Simulation summary

Calculations on Ca3Cu2Sn2P4 (space group P-3m1) with HSE06 yield a calculated energy band gap of 0.24 eV.
As measured, CrTaO4 (alloy, P42/mnm) has a band gap of 2.82 eV (UV-vis diffuse reflectance). Calculations on CrTaO4 (space group I41md) with r2SCAN yield a calculated energy band gap of 1.98 eV.
With GW (G0W0 from r²SCAN), we obtain for CdSnAsP (space group Cc) (start: r²SCAN) a calculated energy band gap of 0.64 eV.
With HSE06, we obtain for (H3O)4HfRuF12 (space group P-1) a calculated energy band gap of 2.68 eV.
With r²SCANh, we obtain for α-Ga4GeO8 a calculated energy band gap of 4.10 eV.
Calculations on Ti2V2Ru (space group I4/mmm) with OFR2 yield a calculated energy band gap of 0.00 eV.
With HSE06, we obtain for AgCr5S8 (space group P21/m) a calculated energy band gap of 1.34 eV.
Calculations on NdTaO4 (space group C2/c) with HSE06 (remark: 4f levels left out) yield a calculated energy band gap of 5.68 eV.
Calculations on ScNiSn (space group Pnma) with r²SCAN+rVV10 yield a calculated energy band gap of 0.00 eV.
Calculations on SrIn2Se2S2 (space group Cccm) (start: r²SCAN) with GW (G0W0 from r²SCAN) yield a calculated energy band gap of 3.35 eV.
Experiment gives InGaO3 (β-Ga2O3 type, C2/m) a band gap of 3.3 eV (approximate). Calculations on hexagonal InGaO3 (space group P63/mmc) with HSE06 yield a calculated energy band gap of 3.32 eV.
Calculations on In3AlO6 (space group R-3) with evGW0 yield a calculated energy band gap of 4.01 eV.
With r²SCAN+rVV10, we obtain for Sr3Sn4Bi (space group I4/mcm) a calculated energy band gap of 0.00 eV.
Calculations on VCu3Si8P12 (space group P1) with HSE06 yield a calculated energy band gap of 0.47 eV.
With HSE06+D3, we obtain for NaYHgS3 (space group Cmcm) a calculated energy band gap of 2.48 eV.
With r²SCANh, we obtain for NaLa12Ag3Ge4S28 (space group P3) a calculated energy band gap of 2.66 eV.
With HSE06, we obtain for NaGaO2 (space group R-3m) a calculated energy band gap of 5.02 eV.
With r²SCAN+rVV10, we obtain for Sr2MnAs2 (space group Cmc21) a calculated energy band gap of 1.27 eV.
Calculations on Zn7In8SnP8S8 (space group P1) with HSE06 yield a calculated energy band gap of 2.02 eV.
Calculations on RbAlS3 (space group Cc) with HSE06 yield a calculated energy band gap of 3.59 eV.
Calculations on Ca7SnN6 (space group Ibam) with HSE06 yield a calculated energy band gap of 2.09 eV.
With HSE06, we obtain for Ag4Hg3Sn2Se9 (space group P1) a calculated energy band gap of 0.62 eV.
Calculations on ZnIn2O4 (space group P4122) with r2SCAN yield a calculated energy band gap of 1.21 eV.
Calculations on CaMg15C8 (space group F-43m) with r²SCANh yield a calculated energy band gap of 1.68 eV.